First-principles data

MoPBr in R3m, No. 160, 2D form, 2 monolayers / DFT-r2SCAN (remark: doubtful) / electron work function: 3.56 eV
CrFe$_2$Al (110) in Fm$\bar{3}$m, No. 225, t$_{film}$ = 7.9 Å / DFT-PBEsol (remark: doubtful) / magnetic moment: 0.23 μ_B/atom
Mg3Cd, (10-11) film, about 7 Å thick, with Hg for the outermost Cd / DFT-PBEsol / electron work function: 3.80 eV
WMoO6 in Pmc21, sheet, 1 layer / HSE06@PBE (remark: doubtful) / VBM depth below vacuum: 9.85 eV
diamond (C), (111) face, H-passivated thin film, t = 10.3 Å / HSE03 / calculated band gap: 3.33 eV [expt.: bulk C (diamond, Fd-3m): band gap = 5.5 eV]
MnBi$_2$Se$_2$Te$_2$ in R$\bar{3}$m, No. 166, 2D form, 2 monolayers / DFT-HSE06 / maximum atom-resolved spin moment: 4.429 Bohr magnetons
ZrSeTe in R3m, No. 160, 2D form, 3 monolayers / PBE+D3(BJ) / cleaving energy: 0.44 J/m²
orthorhombic CaCl$_2$ (010) in Pnnm, No. 58, t$_{film}$ = 9.7 Å / DFT-PBE / surface energy: 0.23 J/m²
hexagonal La$_2$O$_2$S (11$\bar{2}$0) in P$\bar{3}$m1, No. 164, t$_{film}$ = 6.1 Å / PBE0@PBE / calculated band gap: 4.09 eV
Ga10AlInP10As2 in P1 / GFN1-xTB (tight binding) / volume per atom: 23.7 A^3/atom
HfTi4N5 in C2/m, C substituting for N (next to 1 Hf and 5 Ti), 1 in 15 / DFT-PBEsol / unit-cell edge length a: 10.02 Å / b: 3.029 Å / c-axis lattice parameter: 7.414 Å / average of the 6 shortest interatomic distances from the doping site: 2.118 Å / change in average atomic volume: 0.459 %
scheelite-type NaReO$_4$ / DFT-PBEsol / formation enthalpy: -1.78 eV/atom [expt.: formation enthalpy = -1043.5 kJ/mol, or -1.8025 eV/atom]
hcp Y (10$\bar{1}$0) in P6$_3$/mmc, No. 194, t$_{film}$ = 12.5 Å / rVV10 / electron work function: 3.49 eV [expt.: Y (P63/mmc): work function = 3.1 eV (photoelectric measurement)]
YCoC$_2$ in Amm2, No. 38 / DFT-PBE / volume per atom: 12.0 A^3/atom
YNaOS in P3m1, (11-20) surface, 4.2 Å film / DFT-PBE / conduction band minimum below the vacuum level: 2.20 eV
Ta$_2$NbC$_3$ in P$\bar{3}$m1, No. 164, Pb$_{Ta}$ center, 1-in-8 replacement / DFT-PBEsol / unit-cell edge length a: 3.183 Å / c-axis lattice parameter: 7.766 Å / average of the 6 shortest interatomic distances from the doping site: 2.342 Å / change in average atomic volume: 3.394 %
Cd4Hg2S3Se3 in P3m1, neutral Li interstitial, 36-atom cell / DFT-r2SCAN (remark: doubtful: the moment doesn't fit the electron count, so bands are partly filled on this k-mesh) / calculated max. energy gap near E$_F$: 0.389 eV / calculated electronic gap between occupied and empty levels: 0.000 eV
HgIn$_2$S$_4$ in Fd$\bar{3}$m, No. 227 / PBE+D3(BJ) / hole eff. mass (directional harmonic avg.): 0.807 m0
YSc$_4$Al$_3$N$_8$ in Pm, No. 6 / DFT-PBEsol / average distance between Al and its 6 nearest neighbours: 2.141 Å
TiSiO4 in I-4m2 / PET-MAD-S 1.6 (machine-learned potential) / ΔH$_{mix}$ relative to TiO$_2$ (I41/amd) and SiO$_2$ (I41/amd): 59.71 meV atom⁻¹
β-MoTe$_2$ / PBE+D3(BJ) / average DOS within approximately ±0.4 eV of the Fermi level: 0.371 states/eV per atom
LaCu2Si2 in I4/mmm, (100) surface, 4.1 Å film / r2SCAN+rVV10 / electron work function: 3.77 eV
Zn3Cd2S4Se in Cm / PET-MAD-S 1.6 (machine-learned potential) / shear sound speed (polycrystalline): 2.305 km/s / Debye characteristic temperature from elastic data: 273.3 K
ordered Ga$_{0.75}$Al$_{0.25}$As$_{0.5}$P$_{0.25}$Sb$_{0.25}$ in Pm, No. 6 / PW91 (remark: doubtful: the gap is so narrow that the bands may be inverted) / hole eff. mass (directional harmonic avg.): 0.301 m0